First-principles data

cubic InN (F-43m, No. 216)
functional: PBEsol
average volume per atom: 15.5 Å3/atom
experimental value: InN (P63mc): volume = 15.39 Å³/atom (diffraction)

cubic GeTe (Fm-3m), (100) surface, 6.0 Å film
functional: PBEsol+SOC
E_vac − E_VBM: 4.03 eV

tetragonal Fe2GdGe2(1 0 0) slab (I4/mmm, No. 139), 4.0 Å film
functional: PBEsol
DOS within ~0.2 eV of E_F: 0.846 states/eV per atom
spin polarization around the Fermi energy: -31.60 %
largest single-site spin moment (m_max): 6.633 μB

AuCu3-type Sn3Y
functional: PBEsol
average volume per atom: 25.1 Å3/atom

Ta3Nb3C2N4 (Cm)
functional: MACE-MPA-0 (machine-learned potential)
bulk modulus K: 322 GPa

orthorhombic Ti4CSe (F222, No. 22)
functional: PBE
unit-cell edge length a: 6.505 Å
unit-cell parameter b: 6.512 Å
lattice constant c: 9.515 Å
density: 4.655 g cm⁻³
mean distance to the closest neighbouring atom: 2.177 Å
average nearest-neighbor distance around Se (CN = 6): 2.358 Å

CdTe(1 1 0) slab, 9.2 Å film
functional: HSE06@PBE
computed smallest valence-to-conduction band gap at the same k-point: 2.154 eV
experimental value: bulk CdTe (cubic, F-43m): band gap = 1.44 eV (direct)

monoclinic Sb2SeTe2 (P21/m, No. 11)
functional: PET-MAD-S 1.6 (machine-learned potential)
bulk modulus K: 19 GPa
experimental value: Sb2SeTe2 (R-3m): bulk modulus = 44 GPa (powder, high-pressure X-ray diffraction)

trigonal Ga3NPAs (P3m1, No. 156), Ge-on-P substitution, 1 in 4
functional: LDA
DOS within ~0.4 eV of E_F: 0.140 states/eV per atom

Mo2S3Se (Cm), sheet, 1 layer
functional: LDA
remark: doubtful
E_vac − E_VBM: 5.83 eV

PbBaTi2O6 (P4/mmm)
functional: PBEsol
average volume per atom: 12.3 Å3/atom

orthorhombic PdPtSi2(0 1 0) slab (Pmn21, No. 31), 11.1 Å film
functional: PBE
DOS within ~0.2 eV of E_F: 0.326 states/eV per atom

tetragonal Al4CuPt (I422, No. 97), neutral Cu vacancy, 24-atom cell, from the pure elements
functional: PBEsol
formation energy E_f: 1.07 eV

tetragonal PaNa3F8 (I4/mmm, No. 139), O-on-F substitution, 6.25% O
functional: PBEsol
total spin moment m_s of the cell: 1 μB
largest single-site spin moment (m_max): 0.755 μB

orthorhombic CsI3(0 0 1) slab (Pnma, No. 62), 10.5 Å film
functional: PET-OMAD-S+D3(BJ) (machine-learned potential)
surface energy per unit area: 0.25 J/m²

hexagonal LuS(10-10) slab (P63/mmc, No. 194), 12.5 Å film
functional: vdW-DF2
remark: doubtful: it includes the strain energy of another functional's geometry
surface energy per unit area: 0.84 J/m²

cubic ordered CdTe0.75Se0.125S0.125 (F-43m, No. 216)
functional: Stillinger-Weber (force field)
speed of sound (shear waves, polycrystal): 1.979 km/s
elastic-constant Debye temperature T_D: 207.1 K

orthorhombic VOF (Pmmn, No. 59), 2D sheet, 2 layers
functional: PBE+D3(BJ)
computed VBM–CBM gap: 0.00 eV

rhombohedral NbSSe (R3m, No. 160)
functional: LDA
remark: doubtful: it includes the strain energy of another functional's geometry
ΔH_f: -1.08 eV per atom

2H-TaS2, 2D sheet, 1 layer
functional: PW91
remark: doubtful: it includes the strain energy of another functional's geometry
ΔH_f: -1.08 eV per atom

monoclinic ordered W0.75Mo0.25S1.25Se0.75 (Pm, No. 6)
functional: rev-vdW-DF2
computed VBM–CBM gap: 0.90 eV

trigonal GaCuOS(11-20) slab (P3m1, No. 156), 3.5 Å film
functional: PBEsol
mean distance to the closest neighbouring atom: 2.004 Å
separation of the film's two opposite outermost atomic planes: 2.915 Å
minimum nearest-neighbour distance: 1.829 Å

W2MoCrN4 (P3m1), neutral Mo vacancy, 32-atom cell
functional: PBE
remark: doubtful
DOS within ~0.4 eV of E_F: 0.452 states/eV per atom
spin polarization around the Fermi energy: 6.53 %
total spin moment m_s of the cell: 0.607 μB
largest single-site spin moment (m_max): 2.165 μB

tetragonal NiCoBa2O5 (P4/mmm, No. 123)
functional: PBE
DOS within ~0.4 eV of E_F: 0.745 states/eV per atom
spin polarization around the Fermi energy: -75.69 %
largest single-site spin moment (m_max): 2.437 μB

monoclinic WNbS2Se2 (Cm, No. 8), 2D sheet, 1 layer
functional: PBE+D3(BJ)
ΔH_f: -0.77 eV per atom

TaN, (10-10) thin film, about 8 Å thick, with V for the outermost Ta
functional: PBE
DOS within ~0.2 eV of E_F: 0.467 states/eV per atom
spin polarization around the Fermi energy: 18.23 %
largest single-site spin moment (m_max): 1.187 μB

cubic Al12W (Im-3, No. 204), neutral Al self-interstitial, 26-atom cell
functional: PBEsol
DOS within ~0.4 eV of E_F: 0.302 states/eV per atom

rutile-type SiO2(1 0 0) slab, 12.6 Å film
functional: LDA
computed smallest valence-to-conduction band gap at the same k-point: 4.574 eV
experimental value: bulk SiO2 (P42/mnm): optical gap = 8.75 eV (single crystal, 290 K, optical absorption threshold)

trigonal ordered Ga0.5Al0.5P (P3m1, No. 156), neutral Ga self-interstitial, 36-atom cell
functional: PBEsol
maximum host-atom displacement Δr_max: 0.126 Å

layered perovskite TiLaKO4(1 0 0) slab, 3.8 Å film
functional: SevenNet-0 (machine-learned potential)
surface energy per unit area: 0.60 J/m²

InGa5Te6 (Cm), sheet, 1 layer
functional: LDA
remark: doubtful: it includes the strain energy of another functional's geometry
ΔH_f: -0.26 eV per atom

MgPb3O4 (I4mm), sheet, 1 layer
functional: vdW-DF-C09
cleaving energy: 0.41 J/m²